Calculated properties

[GGA-PBEsol] Sb2AlP2As (space group I-4m2): volume = 25.7 Å³/atom
[HSE06@PBE] SrPbF4 (space group P4/mmm): computed smallest direct gap = 6.441 eV
[GGA-PBEsol] TiAl (space group P-6m2), +3% biaxial strain in the (0001) plane, other dimensions held: computed band gap = 0.00 eV; vs expt.: unstrained TiAl (P4/mmm): band gap = 0 eV (metallic, no gap)
[Stillinger-Weber (force field)] Hg6SSe3Te2 (space group P3m1): volume = 29.3 Å³/atom
[MACE-MPA-0 (machine-learned potential)] HgBa2CuO4 (space group P4/mmm), -3% biaxial strain in the (001) plane: energy relative to the unstrained cell = 16.91 meV/atom, mean in-plane stress, positive in tension = -4.925 GPa
[SevenNet-l3i5 (machine-learned potential)] Cu2AlB2 (space group Cmmm): volume = 10.4 Å³/atom
[HSE] Al3BP2As2 (space group Pmm2): computed band gap = 1.41 eV
[GGA-PBE] FeCoB2 (space group Pmc21), +1.6% uniaxial strain along [001]: lattice constant a = 2.987 Å, lattice constant b = 3.934 Å, lattice constant c = 5.376 Å, density = 7.170 g/cm³, mean distance to the nearest neighbour = 1.955 Å, shortest distance from Co to its first shell of neighbours = 2.094 Å
[rev-vdW-DF2] YGa2N3 (space group Immm): volume = 11.6 Å³/atom
[B3LYP] wurtzite CdO (space group P63mc): computed smallest direct gap = 1.443 eV; vs expt.: CdO (Fm-3m): smallest direct gap = 2.26 eV (polycrystal, optical, degenerate n-type, annealed at 900 C, Burstein-shifted, photocurrent spectroscopy)
[GGA-PBE] NiAl5 (space group C2/m): lattice constant a = 14.12 Å, lattice constant b = 2.850 Å, lattice constant c = 4.733 Å, density = 3.577 g/cm³, mean distance to the nearest neighbour = 2.665 Å, β of the conventional cell = 109.3 °
[GGA-PBEsol] Rb4GaTaF12 (space group P-3m1) (remark: without LO-TO splitting): top optical phonon = 672 cm-1